Computed values

Formula; Space group; Theory; Remark; Result; experiment
Al₂ZnZr; I4/mmm, no. 139; DFT-r2SCAN; -; E_form -0.52 eV atom⁻¹; -
TlRbO₂; R3̄m, no. 166; DFT-PBE; -; magnetic moment 0.00 μB per atom; -
Mn₂YKO₆; Pmc2₁, no. 26; DFT-r2SCAN; -; "maximum magnetic moment on an individual atom 2.35 μB; saturation magnetisation μ_0M_s 0.00 T; magnetic energy difference ΔE = E_other − EFM (lowest-energy other order) -76 meV per magnetic atom"; -
ScCr2VS6; R-3; r2SCAN+rVV10; -; magnetic moment 0.80 μB per atom; -
Zr9Ni11; I4/m; DFT-r2SCAN; -; magnetic moment 0.00 μB per atom; -
CrIn₂Rb₃O₆; R3̄m, no. 166; DFT-r2SCAN; the magnetic order is undecided; magnetic moment 0.25 μB per atom; -
LuAcO3; Imma; DFT-HSE06; -; E_form -3.55 eV atom⁻¹; -
K2MgSbI; P4/nmm; a fit to the RPA's screening (on r2SCAN's bands); -; inverse screening length 1.08 Å⁻¹; -
CoWHf; Imma, no. 74; DFT-r2SCAN; -; "maximum magnetic moment on an individual atom 1.20 μB; saturation magnetisation μ_0M_s 0.00 T; unsigned degree of spin polarisation at EF 0.0 %; magnetic energy difference ΔE = E_other − EFM (lowest-energy other order) -15 meV per magnetic atom"; -
Hf₂ScB₂O; Cmmm, no. 65; DFT-PBE; -; E_form -1.41 eV atom⁻¹; -
Cr₃GeC; Pm3̄m, no. 221; DFT-r2SCAN; -; magnetic moment 0.00 μB per atom; -
P2-type CoNaO₂; -; DFT-r2SCAN; -; average volume per atom 9.3 Å3/atom; -
MnCsAs; P4/nmm, no. 129; r2SCAN+rVV10; -; "maximum magnetic moment on an individual atom 4.09 μB; saturation magnetisation μ_0M_s 0.00 T; magnetic energy difference ΔE = E_other − EFM (lowest-energy other order) -340 meV per magnetic atom"; ordered moment 4.07 μB (powder, for Mn, 10 K, neutron diffraction)
Au₃BiS₃; R3c, no. 161; r2SCAN+D4; -; "theoretical density 9.35 g/cm^3; E_compound − E_competing phases 11 meV per atom"; -
Cs2TiTe3; Cmcm; DFT-PBE; -; "theoretical density 4.37 g/cm^3; cohesive energy 3.29 eV atom⁻¹"; -
SnIrPa; F4̄3m, no. 216; r2SCAN with spin-orbit coupling; -; "r2SCAN spin splitting at the valence band maximum 375 meV; CBM spin splitting (r2SCAN) 0.000 meV; Rashba parameter at the conduction band minimum (r2SCAN) 0.00 eV Å; r2SCAN VBM valley splitting 375 meV"; -
monoclinic FeNbO4; P2/c; DFT-r2SCAN; -; "maximum magnetic moment on an individual atom 3.88 μB; saturation magnetisation μ_0M_s 0.00 T; magnetic energy difference ΔE = E_other − EFM (lowest-energy other order) -28.6 meV per magnetic atom"; -
Ni₂Fe₄Y₃Ge₃Si₃; Imm2, no. 44; DFT-r2SCAN; -; "theoretical density 6.34 g/cm^3; E_compound − E_competing phases 44 meV per atom; electronic DOS g(EF) 0.51 per eV per atom"; -
Sr3PtN2; Pnma; DFT-r2SCAN; -; "theoretical density 5.88 g/cm^3; E_compound − E_competing phases 88 meV per atom; cohesive energy 4.11 eV atom⁻¹; electronic DOS g(EF) 0.17 per eV per atom"; -
Ti₂La₂SrO₇; I4/mmm, no. 139; DFT-r2SCAN; -; "theoretical density 6.03 g/cm^3; E_compound − E_competing phases 24 meV per atom; cohesive energy 6.68 eV atom⁻¹; electronic DOS g(EF) 0.25 per eV per atom"; -
Co₂MnCa₂Ge₅; Ibam, no. 72; DFT-r2SCAN; -; "theoretical density 6.02 g/cm^3; E_compound − E_competing phases 72 meV per atom; cohesive energy 4.00 eV atom⁻¹; electronic DOS g(EF) 0.47 per eV per atom"; -
Ag2BaSiS4; I-42m; DFT-r2SCAN; -; average volume per atom 23.1 Å3/atom; -
LaGeBi; Cmcm, no. 63; DFT-r2SCAN; -; E_form -0.82 eV atom⁻¹; -
Pd₃Ag₃O₈; R3̄m, no. 166; DFT-r2SCAN; -; "theoretical density 7.41 g/cm^3; E_compound − E_competing phases 219 meV per atom; cohesive energy 3.29 eV atom⁻¹; electronic DOS g(EF) 0.40 per eV per atom"; -